LiBaSb (P6_3/mmc); DFT-HSE06; calculated smallest direct gap: 1.46 eV; ρ_calc: 4.63 g/cm3; signed distance to the hull of all other phases (positive above): -65 meV per atom
Cu2SnSe2S (Cc); DFT-HSE06; calculated smallest direct gap: 0.36 eV
K3SbS4 (Cmc2_1); DFT-HSE06; calculated smallest direct gap: 3.40 eV
PbCu2O2 (C2/c); DFT-HSE06; calculated smallest direct gap: 1.91 eV; ρ_calc: 7.83 g/cm3; signed distance to the hull of all other phases (positive above): 0 meV per atom [measured: band gap 1.7 eV (powder, optical measurement)]